compound & symmetry & case & expt. & functional & remark & result \\
\hline
Y2SiSe & No. 141 & - & - & HSE06 & - & calculated band gap 0.00 eV \\
SnS2 & Fd-3m & (331) surface & - & r²SCAN & perhaps lowered by a distortion & surface energy 0.47 J/m2 \\
Al3AsSe3 & Cm & - & - & DD-RSH-CAM with spin-orbit coupling & - & calculated band gap 2.38 eV \\
orthorhombic yttrium chromite & - & - & - & Boltzmann equation in r²SCAN+U & - & share of the lattice thermal conductivity that is tunnelling between modes at 600 K by the Boltzmann equation in r2SCAN+U 12.19 %; mean width of the phonons, as a share of their frequency, at 600 K by the Boltzmann equation in r2SCAN+U 3.11 % \\
α-Ga2O3 & R-3c & - & Ga2O3 (β, C2/m): thermal conductivity 21 W/(m K), thermal conductivity 0.2 W/(cm K) & r²SCAN+U & - & lattice thermal conductivity along a at 300 K by the Boltzmann equation in r2SCAN+U 14.33 W/(m K); lattice thermal conductivity along b at 300 K by the Boltzmann equation in r2SCAN+U 14.33 W/(m K); lattice thermal conductivity along c at 300 K by the Boltzmann equation in r2SCAN+U 16.99 W/(m K); lattice thermal conductivity in its best direction at 300 K by the Boltzmann equation in r2SCAN+U 16.99 W/(m K); free path beyond which half of the heat is carried at 300 K by the Boltzmann equation in r2SCAN+U 63.0 nm; mean lattice thermal conductivity with one isotope of each element at 300 K by the Boltzmann equation in r2SCAN+U 15.34 W/(m K) \\
SrCu2O2 & I41/amd & - & density 5.51 g/cm³ (single crystal, direct density measurement) & r²SCAN & - & density 5.61 g/cm³; energy above competing phases 28 meV/atom; cohesive energy 4.57 eV/atom \\
scandium zirconium nitride (ScZr3N) & No. 221 & wavelength: 633, thickness: 10 & - & PBEsol, for the best-conducting or the mean polarisation & above a zero of ε1 at 1.62 eV that is too damped to count & energy of the lowest plasmon for the best-conducting or the mean polarisation 12.04 eV \\
Ti4MoCo3 & P4/mmm & - & - & r²SCAN & the magnetic order is undecided & largest atomic moment 1.46 μB; magnetisation 0.22 T; size of the spin polarisation at Fermi level 28 %; lead of parallel spins over the best other order 3 meV per magnetic atom \\
Fe-Ni compound Fe2Ni3 & No. 12 & (11-2) slab & - & r²SCAN & - & surface energy 2.15 J/m2 \\
bismuth oxide (Bi4O7) & No. 2 & - & band gap 1.89 eV (optical gap quoted from earlier work) & HSE06 & - & calculated band gap 2.18 eV \\
Ni-Ga compound Ni3Ga7 & No. 229 & - & - & PBEsol & - & shear modulus 65 GPa; Young's modulus 165 GPa \\
brownmillerite GaScSr2O5 & - & - & - & r²SCAN+rVV10 & - & density 4.86 g/cm³; energy above competing phases -27 meV/atom; cohesive energy 5.95 eV/atom \\
YAgGa & C2/m & - & - & r²SCAN & - & shear modulus 43 GPa; Young's modulus 111 GPa \\
scandium copper phosphide (Sc2Cu2P3) & No. 166 & - & - & r²SCAN & - & shear modulus 58 GPa; Young's modulus 148 GPa \\
hafnium zinc nitride (Hf2ZnN) & No. 194 & - & - & r²SCAN & - & density 11.69 g/cm³; energy above competing phases 94 meV/atom; cohesive energy 5.84 eV/atom; states at Fermi level 0.37 per eV per atom \\
potassium lanthanum oxide (KLaO2) & No. 166 & - & volume 18.49 Å³/atom (diffraction) & r²SCANh & - & volume 18.5 Å³/atom \\
ZrTeS & No. 164 & - & - & rev-vdW-DF2 & - & calculated band gap 0.00 eV \\
yttrium zirconium nitride (YZr2N2) & No. 71 & (105) slab & - & r²SCAN & - & surface energy 1.57 J/m2 \\
MgSbF5 & No. 15 & - & - & r²SCAN & - & volume 14.2 Å³/atom \\
alpha-quartz silica & - & - & - & a photodiode's simulation (drift-diffusion, with HSE06's gap and AMSET on r²SCAN's bands) & - & bandwidth-efficiency product 0.00 GHz; quantum efficiency at 193 nm 0.00 % \\
strontium scandium rhodium oxide (Sr3ScRhO6) & No. 167 & - & - & BSE on r²SCAN & - & linear dichroism of the O K edge 1.06 Mb; depth of the O K edge's first peak under the conduction band by the Bethe-Salpeter equation 2.2 eV \\
MgSb4Se7 & P-3m1 & - & - & r²SCAN+rVV10 & - & formation energy -0.46 eV/atom \\
NiGeO2 & No. 1 & - & - & Boltzmann equation in r²SCAN+U & - & share of the lattice thermal conductivity that is tunnelling between modes at 300 K by the Boltzmann equation in r2SCAN+U 12.90 %; mean width of the phonons, as a share of their frequency, at 300 K by the Boltzmann equation in r2SCAN+U 5.01 % \\
A15 AuTa3 & - & - & - & r²SCAN & the magnetic order is undecided & net magnetic moment 0.11 μB/atom \\
calcium palladium silicide (CaPd5Si) & No. 123 & - & - & r²SCAN & - & formation energy -0.64 eV/atom \\
Mg3HgTe4 & R3m & temperature: 300, bands: hse06, carriers: electrons, doping: 19 & - & phonons at Γ and the response to a field (r²SCAN+rVV10) & - & static permittivity, as AMSET was given it 9.9; polar phonon's effective energy 18 meV \\
Sr3Pd2Au3 & Cmcm & - & - & PBEsol & - & formation energy -0.62 eV/atom \\
copper gallium tin sulfide (CuGaSnS4) & No. 74 & - & - & r²SCAN+rVV10 & - & net magnetic moment 0.00 μB/atom \\
hafnium titanium nitride (Hf2Ti2N3) & No. 12 & (201) slab & - & r²SCAN & - & surface energy 1.92 J/m2 \\
radium niobium oxide (RaNb2O6) & No. 20 & - & - & r²SCAN & - & shear modulus 59 GPa; Young's modulus 148 GPa \\
La2SiO5 & P21/c & - & optical gap 4.94 eV (undoped, indirect-allowed Tauc plot, diffuse reflectance) & HSE06 & - & calculated least direct gap 6.27 eV; calculated band gap with spin-orbit coupling 6.20 eV; density 5.45 g/cm³; energy above competing phases -35 meV/atom \\
imiterite HgAg2S2 & - & - & - & BSE on r²SCAN & - & linear dichroism of the S K edge 0.36 Mb; depth of the S K edge's first peak under the conduction band by the Bethe-Salpeter equation -0.7 eV \\